DFT results

1. PbS2Zn (R3m): PET-MAD-S 1.6 (machine-learned potential) C44 12.52 GPa, Hill-averaged Poisson ratio 0.308, longitudinal acoustic velocity (polycrystalline average) 3.466 km s⁻¹, speed of sound (shear waves, polycrystal) 1.826 km s⁻¹, elastic Debye temperature θD 209.9 K
2. rock-salt NaBr (Fm-3m), (110) surface, 8.4 Å film: DFT (r2SCAN) electron affinity 1.86 eV [measured: NaBr (Fm-3m): electron affinity 0.4 eV (experimental parameter quoted from the review by Poole et al.)]
3. (110)-oriented full-Heusler Ga2IrLi surface, film thickness 4.3 Å: DFT (r2SCAN) mean nearest-neighbour distance 2.534 Å, slab thickness between the outermost nuclei 2.820 Å, minimum interatomic distance 2.453 Å
4. BiSb3Se6 (Cm): rev-vdW-DF2 cell volume per atom 27.5 Å³/atom
5. galena (PbS) (Fm-3m), (001) surface, film thickness 9.0 Å: DFT (PBEsol) VBM depth below vacuum 4.58 eV [measured: PbS (Fm-3m): ionisation energy 5 eV (photoemission threshold)]
6. HfO4Zr (Pc): DFT (PBEsol) lattice parameter along the a axis 5.056 Å, cell length b 5.034 Å, c-axis lattice parameter 5.240 Å, ρ_calc 8.310 g/cc, mean nearest-neighbour distance 2.063 Å, conventional-cell β 90.16 °
7. Bi2Te3, S substituting for Te (6-fold site) in a sheet, 1 in 21: DFT (PBE) electron affinity 4.53 eV
8. O8Ti3V (Cm): DFT-LDA (remark: doubtful: the gap is so narrow that the bands may be crossed or inverted) calculated bandgap 0.14 eV
9. CGe3 (R3m): DFT (PBE) enthalpy of formation 0.56 eV/atom
10. TaV4, (110) thin film, ~8 Å thick ({321} of the parent cubic lattice), outermost V replaced by Nb: DFT (PBEsol) average DOS within approximately ±0.2 eV of the Fermi level 1.345 states/eV per atom
11. Ga3As2Sb (C2), (100) surface, 18.5 Å film: HSE06@PBE electron affinity 3.83 eV
12. SiZr (P6_3/mmc): RPBE mean Fermi velocity ⟨vF⟩ 4.156 10⁵ m/s
13. (11-20)-oriented Al3N4Y surface (P3m1), film thickness 8.2 Å: hybrid DFT (HSE06) VBM depth below vacuum 5.20 eV
14. CdTe2Zn (Pmn2_1): BLYP+D3(BJ) (remark: doubtful: it includes the strain energy of another functional's geometry) enthalpy of formation -0.28 eV/atom
15. BiSbSeTe2, sheet: HSE06@PBE calculated maximum bandgap in the neighbourhood of the Fermi energy 1.292 eV, calculated energy gap between occupied and unoccupied states 1.292 eV
16. Ag2GeO3 (Pmmn), (100) surface, 7.6 Å film: DFT (PBEsol) mean nearest-neighbour distance 1.885 Å, slab thickness between the outermost nuclei 7.051 Å, minimum interatomic distance 1.679 Å